Task: estimate the r²SCANh result for AuInS₂ [P4₂/m] (-0.5% biaxial strain in the (001) plane).
Answer: calculated E_g 3.71 eV

Task: estimate the optB88-vdW result for CsRbIrCl₄Br₂ [I-4m2] (remark: doubtful: the smearing may have much effect on the result).
Answer: net spin moment 0.00 μB/atom

Task: estimate the PBEsol+DMFT result for Ca₂MnO₄ (dicalcium manganate) [I4/mmm] (remark: not the ground state).
Answer: largest screened d-shell local moment in the paramagnetic phase 2.890 Bohr magnetons and maximum short-time (τ = 0) d-shell moment 3.099 Bohr magnetons

Experiment gives C20H17ClN2O4 (P1) a = 5.711, b = 9.011, c = 9.451 Å (single crystal, 296 K, single-crystal X-ray diffraction, on the paper's own axes).
Task: estimate the HSE06+D3 result for C₂₀H₁₇ClN₂O₄ [P1] (at 2 GPa).
Answer: lattice parameter a 5.242 angstrom, lattice parameter b 8.846 angstrom, cell length c 9.100 angstrom, density 1.646 g/cm3, mean nearest-neighbour distance 1.157 angstrom and minimum first-shell distance around H 1.028 angstrom